Computed values

When Ag2TaNbO6 [C2] is calculated with HSE06@PBE, the calculated Eg^dir is 3.151 eV.

We ran HSEsol on a sheet of WSSe (remark: doubtful) and found that its EA is 3.1 eV.

When copper dialuminide [P-3m1] is calculated with SevenNet-0 (machine-learned potential), the V/N is 15 Å^3/atom. Experimentally, CuAl2 (I4/mcm) has a volume of 14.96 Å³/atom (diffraction).

We ran MACE-MPA-0 (machine-learned potential) on AgZn [P4/mmm] (starting from the P4/mmm structure) (remark: doubtful) and found that its bulk elastic modulus is 87 GPa.